Compound	Space group	experiment	Functional	Average volume per atom [Å3/atom]
Al6TeO12	R-3	-	HSE06	8.8
cubic Mn2CoNi	Fm-3m, cubic	-	r2SCAN	12.0
tetragonal AuHgCd2	I4/mmm, tetragonal	-	r2SCAN	20.7
cubic In5Sn24Sb5	F-43m, cubic	-	r2SCAN	40.6
tetragonal Tl4CdNb2O8	P-4, tetragonal	-	HSE06	24.9
orthorhombic LiBaYSe3	Cmcm, orthorhombic	-	r²SCAN+rVV10	26.2
CuAu-ordered copper aluminum diselenide	-	CuAlSe2 (I-42d): volume 21.54 Å³/atom (diffraction)	r2SCAN	21.6
rhombohedral NaY2RuIrH12	R3m, rhombohedral	-	r2SCAN	9.8
HgIn2Te4	P-42c	HgIn2Te4 (I-4): volume 33.81 Å³/atom (diffraction)	r²SCAN+rVV10	35.2
Ba4FeZnN2	P4/mmm	-	r2SCAN	27.6
tetragonal LiMg2AlS4	I-42m, tetragonal	-	r2SCAN	21.3
orthorhombic MgRhB	Fddd, orthorhombic	-	r2SCAN	12.4
rhombohedral yttrium borate	R-3c, rhombohedral	YBO3 (Cmcm): volume 10.89 Å³/atom (diffraction)	r²SCANh	11.8
IrPTe	Pbca	-	HSE06	18.6
triclinic BiCuS	P1, triclinic	-	r2SCAN	23.9
monoclinic ordered Ga0.875Al0.125Sb0.5As0.5	Pm, monoclinic	-	r²SCAN+rVV10	25.4
tetragonal TiSiTe	P4/nmm, tetragonal	-	r²SCAN+D4	20.3
cubic Ni2TaAl	Fm-3m, cubic	-	r²SCAN+rVV10	13.0
orthorhombic PtHfO4	Pnma, orthorhombic	-	r2SCAN	13.6
rhombohedral Nb2In7N	R-3m, rhombohedral	-	PBEsol	21.3
BaZnSiS4	Ama2	-	r²SCAN+rVV10	24.6
BaIr2B2	I4/mmm	-	r2SCAN	17.8
trigonal Li5Ni2Si2	P-3m1, trigonal	-	r2SCAN	12.8
Pr2CuSn4	Pnma	-	r2SCAN	25.9
monoclinic tantalum dioxide	C2/m, monoclinic	TaO2 (I41/a): volume 11.31 Å³/atom (diffraction)	r²SCAN+rVV10	11.6
orthorhombic AlGe8Sb	Pmn21, orthorhombic	-	r²SCAN+rVV10	23.9
rhombohedral PtAg4H	R-3m, rhombohedral	-	r²SCAN+D4	15.0
orthorhombic K2AgAu	Cmcm, orthorhombic	-	r²SCAN+rVV10	29.2
LiCl	F-43m	LiCl (Fm-3m): volume 17.00 Å³/atom (diffraction)	r2SCAN	20.4
rhombohedral Ti3MoC4	R-3m, rhombohedral	-	r2SCAN	10.1
monoclinic ordered Cd0.15Zn0.85O	Pm, monoclinic	-	HSE06	12.5
rhombohedral Li3Ti4Pt4In3Sn	R3m, rhombohedral	-	r²SCAN+rVV10	16.5